{"formula": "orthorhombic HfTiV2O8", "sg": "Immm", "xc": "GGA-PBEsol", "electronic density of states near the Fermi level (within about 0.4 eV) [states/eV per atom]": 0.438, "spin polarisation in the vicinity of the Fermi level [%]": 95.01, "maximum local spin moment [μ_B]": 0.961, "enthalpy of mixing ΔH_mix from the Cmmm end members TiVO4 and HfVO4 [meV per atom]": 5.074}
{"formula": "tetragonal Sr3Fe2O5Br2", "sg": "I4/mmm", "case": "Cd_{Fe}, 1 of 4 replaced", "xc": "r2SCAN+rVV10", "remark": "not the ground state", "M_tot per cell [μ_B]": 13.96, "maximum local spin moment [μ_B]": 3.732}
{"formula": "tetragonal GaSb", "sg": "I-4m2", "case": "(100) surface, 13.6 Å thick film", "xc": "LDA (VWN)", "remark": "doubtful: it includes the strain energy of another functional's geometry", "surface energy [J/m2]": 0.51}
{"formula": "trigonal Ga2AlAsSb2", "sg": "P3m1", "case": "(11-20) surface, 8.6 Å thick film", "xc": "vdW-DF-cx", "CBM depth below vacuum [eV]": 4.06}
{"formula": "orthorhombic WMoSSe3", "sg": "Pmn2_1", "case": "Fe_{Mo}, 1 of 4 replaced", "xc": "vdW-DF-cx", "computed ε(lowest unoccupied) − ε(highest occupied) [eV]": 0.000}
{"formula": "monoclinic LaYO3", "sg": "P2_1/m", "case": "(010) surface, 5.6 Å thick film", "xc": "HSE06@PBE", "computed energy band gap [eV]": 3.83}
{"formula": "orthorhombic Cu2NiSn", "sg": "Ama2", "case": "(100) surface, 4.3 Å thick film", "xc": "GGA-PBE", "mean nearest-neighbor separation [Å]": 2.549, "film thickness t from the outermost nuclear positions [Å]": 2.719, "minimum interatomic distance [Å]": 2.451}
{"formula": "ZrGa2-type TiAl2", "case": "(010) surface, 18.2 Å thick film", "xc": "PET-OMAD-S (machine-learned potential)", "surface energy [J/m2]": 1.69}
{"formula": "cubic YP", "sg": "Fm-3m", "xc": "r²SCAN", "electronic density of states near the Fermi level (within about 0.2 eV) [states/eV per atom]": 0.075}
{"formula": "monoclinic ZnCd2Ga2GeO8", "sg": "Cm", "xc": "SevenNet-0 (machine-learned potential)", "average volume per atom [Å^3/atom]": 12.2}
{"formula": "tetragonal MnRh2O4", "sg": "I4_1/amd", "case": "Bi_{Mn}, 1 of 4 replaced", "xc": "HSE", "remark": "doubtful: the moment doesn't fit the electron count, so bands are partly filled on this k-mesh", "computed largest energy gap near the Fermi level [eV]": 1.867, "computed ε(lowest unoccupied) − ε(highest occupied) [eV]": 0.000, "M_tot per cell [μ_B]": 4.756, "maximum local spin moment [μ_B]": 4.502}
{"formula": "Si-III", "case": "(001) surface, 13.3 Å thick hydrogen-passivated film", "xc": "r²SCAN", "slab thickness between the outermost non-H nuclei [Å]": 11.12, "minimum interatomic distance excluding H atoms [Å]": 2.306}
{"formula": "monoclinic NaOH", "case": "(010) surface, 8.4 Å thick film", "xc": "HSE06@PBE", "computed E_g (direct) [eV]": 4.343}
{"formula": "HfZr2TiO8", "sg": "C222", "case": "N substituting for O (next to 1 Hf and 2 Zr), 4.17% N", "xc": "r²SCAN", "lattice parameter a [Å]": 5.588, "unit-cell edge length b [Å]": 10.41, "lattice parameter c [Å]": 5.598, "average nearest-neighbor distance at the 3-coordinate dopant site [Å]": 2.130, "change in average atomic volume [%]": 0.512}
{"formula": "rhombohedral Sb2SeTe2", "sg": "R3m", "xc": "PBE+D3(BJ)", "formation energy from the elements [eV per atom]": -0.16}
{"formula": "monoclinic Li2CoTiO4", "sg": "C2/m", "case": "(010) surface, 5.9 Å thick film", "xc": "CHGNet 0.3.0 (machine-learned potential)", "surface energy [J/m2]": 0.68}
{"formula": "GeBiSbTe4", "sg": "C2/m", "case": "sheet, 1 layer", "xc": "r2SCAN+rVV10", "computed energy band gap [eV]": 1.00, "measured": "bulk GeBiSbTe4 (trigonal, R-3m): band gap 0.2 eV"}
{"formula": "CuPt-ordered InAlP2", "sg": "R3m", "case": "(11-20) surface, 8.0 Å film", "xc": "HSE03", "E_vac − E_VBM [eV]": 5.86}
{"formula": "orthorhombic B3As2N", "sg": "Cmc2_1", "xc": "GFN1-xTB (tight binding)", "isotropic aggregate V_P [km s⁻¹]": 9.160, "polycrystalline transverse sound velocity [km s⁻¹]": 5.790, "Debye temperature (elastic) [K]": 870.0}
{"formula": "orthorhombic NbCrP", "sg": "Pnma", "xc": "GGA-PBE", "electronic density of states near the Fermi level (within about 0.4 eV) [states/eV per atom]": 0.791, "spin polarisation in the vicinity of the Fermi level [%]": 18.24, "maximum local spin moment [μ_B]": 1.222}
{"formula": "orthorhombic ordered Sn0.25Si0.75", "sg": "Pmma", "case": "Ga_{Sn}, doped with 12.5% gallium", "xc": "r²SCAN", "electronic density of states near the Fermi level (within about 0.4 eV) [states/eV per atom]": 0.087}
{"formula": "L10 AuCu", "case": "(110) surface, 8.0 Å thick film", "xc": "GGA-PBE", "electronic density of states near the Fermi level (within about 0.2 eV) [states/eV per atom]": 0.292}
{"formula": "hexagonal TiO2", "sg": "P6_222", "xc": "r²SCAN", "formation energy from the elements [eV per atom]": -3.22, "measured": "TiO2 (phase not stated): formation enthalpy -944 kJ/mol, or -3.261 eV/atom (298 K)"}
{"formula": "BaSrMgTeO6", "sg": "F-43m", "case": "neutral Mg interstitial, 40-atom cell, from the pure elements", "xc": "SCAN", "remark": "doubtful: it includes the strain energy of another functional's geometry", "E_form [eV]": 3.48}
{"formula": "trigonal ZrSiC2", "sg": "P3m1", "case": "substitutional vanadium on the Zr site (site 3 of 3), doped with 16.7% vanadium", "xc": "GGA-PBEsol", "remark": "doubtful: the moment doesn't fit the electron count, so bands are partly filled on this k-mesh", "M_tot per cell [μ_B]": 0.755, "maximum local spin moment [μ_B]": 0.460}
{"formula": "ilmenite LiNbO3", "xc": "SCAN", "average volume per atom [Å^3/atom]": 11.3, "measured": "volume 11.26 Å³/atom (diffraction)"}
{"formula": "monoclinic Bi3SbSeTe5", "sg": "Cm", "xc": "r2SCAN+rVV10", "computed energy band gap [eV]": 0.51}
{"formula": "Pt3Se2S4", "case": "nanosheet", "xc": "revPBE", "CBM depth below vacuum [eV]": 4.20}
{"formula": "In3PAs2", "sg": "P3m1", "case": "(11-20) surface, 8.5 Å film", "xc": "HSEsol", "CBM depth below vacuum [eV]": 3.84}
{"formula": "orthorhombic Sc3CoC4", "sg": "Immm", "case": "(100) surface, 8.5 Å thick film", "xc": "GGA-PBEsol", "surface energy [J/m2]": 2.44}
{"formula": "WSeTe", "case": "neutral V_{W} in a sheet, 36-site supercell", "xc": "revPBE", "remark": "doubtful: the moment doesn't fit the electron count, so bands are partly filled on this k-mesh", "computed largest energy gap near the Fermi level [eV]": 0.497, "computed ε(lowest unoccupied) − ε(highest occupied) [eV]": 0.000}
{"formula": "monoclinic WMoS2Se2", "sg": "Cm", "case": "nanosheet, 1L", "xc": "PBE+D3(BJ)", "computed energy band gap [eV]": 1.73, "measured": "WMoS2Se2 (alloy, P63/mmc): optical gap 1.74 eV (nanostructure, UV-Vis absorbance)"}